Calculated properties

Within PET-OMat-S (machine-learned potential), TiIn₃C₃ (No. 194) is found to have a V/N of 16 Å^3/atom.

Within HISS, TaCu₃ (No. 225) is found to have a V/N of 13 Å^3/atom.

AuNCO (No. 63) (8 GPa) was studied in SevenNet-l3i5+D3(BJ) (machine-learned potential), where its V/N equals 12 Å^3/atom.

PbSi₆CGe₆ (No. 8) (-0.5% (001) biaxial strain) was studied in BEEF-vdW, where its V/N equals 21 Å^3/atom.

Within r2SCAN meta-GGA, TaW₂Mo₁₃ (No. 123) is found to have a V/N of 16 Å^3/atom.

Within HSE06 hybrid DFT, K₃NbO₂SeS (No. 36) is found to have a V/N of 29 Å^3/atom.

Experiment gives C10H12N2 (P21/c) at ambient pressure a volume of 9.28 Å³/atom (298 K, diffraction). C10H12N2 (P21/c) (at 2 GPa) was studied in r2SCAN+D3(BJ), where its V/N equals 8 Å^3/atom.

TaRuCoGa (P-42m) was studied in DFT (PBEsol), where its V/N equals 14 Å^3/atom.

Ti₃Mo₅ (No. 123) (+2.4% (110) biaxial strain) was studied in r2SCAN meta-GGA, where its V/N equals 16 Å^3/atom.

Within SCAN, Au₂Si (No. 225) is found to have a V/N of 17 Å^3/atom.

Within DFT-LDA, infinite-layer YNiO₂ (No. 123) is found to have a V/N of 11 Å^3/atom.

Within DFT (PBEsol), Ir₄Co (No. 166) is found to have a V/N of 13 Å^3/atom.

Within PET-MAD-S 1.6 (machine-learned potential), SrCu2CdSb2 (P-3m1) is found to have a V/N of 23 Å^3/atom.

Ba₃Cu₂O₅ (No. 71) was studied in r2SCAN meta-GGA, where its V/N equals 16 Å^3/atom.

In the lab, unstrained TiAg (P4/mmm) shows a volume of 17.17 Å³/atom (diffraction). B11 TiAg (P4/nmm) (-1.6% uniaxial strain along [110]) was studied in r2SCAN meta-GGA, where its V/N equals 17 Å^3/atom.

Experiment gives NaNbO3 (Pbcm) a volume of 11.88 Å³/atom (diffraction). Within MS0, NaNbO3 (P4mm) is found to have a V/N of 13 Å^3/atom.

Within DFT (PBEsol), Zr₃TaGe₂ (No. 164) is found to have a V/N of 18 Å^3/atom.

Within DFT (PBEsol), La₂AgAs₂O (No. 12) is found to have a V/N of 22 Å^3/atom.

TaGeSb (No. 129) was studied in r2SCAN meta-GGA, where its V/N equals 19 Å^3/atom.

Within HSE06 hybrid DFT, MgTaAu₆ (No. 123) (-1.2% (100) biaxial strain) is found to have a V/N of 18 Å^3/atom.

Within r2SCAN meta-GGA, orthorhombic perovskite ScVO₃ (uniaxial strain ∥ [010]: +1%) is found to have a V/N of 10 Å^3/atom.

FeCo₄Si₂ (No. 166) was studied in DFT (PBEsol), where its V/N equals 11 Å^3/atom.

Within BEEF-vdW, LaTiPt₂Ge₂ (No. 164) is found to have a V/N of 20 Å^3/atom.

Experimentally, unstrained K2SnCl6 (Fm-3m) has a volume of 27.64 Å³/atom (diffraction). cubic K₂SnCl₆ (No. 225) (-2% (001) biaxial strain) was studied in PET-OMat-S (machine-learned potential), where its V/N equals 29 Å^3/atom.